We ran PBEsol on NaRbSeO4 [I-4] and found that its volume is 21.8 Å³ per atom.

When Mg3Y [Pm-3m] is calculated with LDA, the volume is 23.9 Å³ per atom.

When La2PtCuC [P4/mmm] is calculated with SevenNet-0 (machine-learned potential), the volume is 22.7 Å³ per atom.

When CsCl-type RuSi [Pm-3m] (under uniaxial strain of -1.2% in the [111] direction) is calculated with PBEsol, the volume is 12.3 Å³ per atom.

We ran r2SCAN on emplectite (CuBiS2) and found that its volume is 22.0 Å³ per atom. In experiments on CuBiS2 (Pnma), the volume is 21.81 Å³/atom (diffraction).

When Cs2MgCdAsP [I2_12_12_1] is calculated with r2SCAN, the volume is 30.6 Å³ per atom.

We ran PBEsol+D3(BJ) on AgSnGaF6 [P3] (-3% biaxial strain in the (0001) plane) (remark: doubtful: this method may have relaxed the cell to another structure than the given one) and found that its volume is 12.2 Å³ per atom.

When HfSeH2 [R3m] (-2.25% biaxial strain parallel to (0001)) is calculated with MACE-MPA-0 (machine-learned potential), the volume is 11.4 Å³ per atom.

When Ba3Sb2O8 [R-3m] (-1.2% biaxial strain parallel to (0001)) is calculated with r2SCAN, the volume is 17.3 Å³ per atom.

When Zn2HgSbI3 [Pm] is calculated with r²SCAN+SOC, the volume is 37.9 Å³ per atom.

We ran r²SCAN+SOC on Ca2SrBr6 [P-62m] and found that its volume is 28.5 Å³ per atom.

When AgInTe2 [I-42m] is calculated with GAM, the volume is 40.2 Å³ per atom. When AgInTe2 (I-42d) is measured, the volume is 33.02 Å³/atom (diffraction).

When Nb3Ru [Pm-3n] is calculated with PBEsol, the volume is 16.6 Å³ per atom.

When D019 WIr3 [P6_3/mmc] is calculated with HSE06, the volume is 14.2 Å³ per atom. In the lab, it shows a volume of 14.35 Å³/atom (diffraction).

When Ba2In3Ge [R-3m] is calculated with HSE06, the volume is 29.5 Å³ per atom.

We ran r2SCAN on Sr2PtAgN [P4/mmm] and found that its volume is 22.6 Å³ per atom.

We ran HSE06 on YScBi2O8 [P2] and found that its volume is 13.1 Å³ per atom.

We ran HSE06 on Pt2Pd2Cd [Immm] and found that its volume is 15.8 Å³ per atom.

When NiAs-type PtSn [P6_3/mmc] (-0.8% biaxial strain parallel to (11-20)) is calculated with WC, the volume is 20.3 Å³ per atom. Experimentally, unstrained PtSn (P63/mmc) has a volume of 19.81 Å³/atom (diffraction).

When ordered Ge2.5Si1.5C3 [Cm] is calculated with PBEsol, the volume is 12.7 Å³ per atom.

When Ga3AlP2Sb2 [Pmm2] is calculated with MACE-MPA-0 (machine-learned potential), the volume is 24.9 Å³ per atom.

We ran rMS-RPBEl on YScCu2Ga2 [P-3m1] (at 3 GPa) and found that its volume is 17.5 Å³ per atom.

We ran rVV10 on ordered SnS1.5Te0.5 [Pm] and found that its volume is 26.6 Å³ per atom.

When Cs2SeI4 [I4/mmm] is calculated with SevenNet-0 (machine-learned potential), the volume is 54.7 Å³ per atom.

We ran r²SCAN-L on beta1-Ni3Si (under uniaxial strain of +2% in the [110] direction) and found that its volume is 10.7 Å³ per atom.

When HfS2 [R-3m] (at 0.5 GPa) is calculated with optB88-vdW, the volume is 22.4 Å³ per atom.

We ran r2SCAN on ordered Hf0.5Zr0.5O2 [Pmn2_1] (under uniaxial strain of +3% in the [100] direction) and found that its volume is 10.2 Å³ per atom.

We ran HSE06 on MgZn2CdTe4 [Pm] and found that its volume is 31.7 Å³ per atom.

When VWAgPt [Pmmm] is calculated with PET-OMat-S (machine-learned potential), the volume is 15.4 Å³ per atom.

When RbAuS2 [P4/mbm] is calculated with PBEsol, the volume is 26.0 Å³ per atom.

We ran PET-OMAD-S (machine-learned potential) on Ta4AlGe [I422] and found that its volume is 16.6 Å³ per atom.

When Pt2Cu5Ni [I4/mmm] is calculated with EAM (force field), the volume is 11.7 Å³ per atom.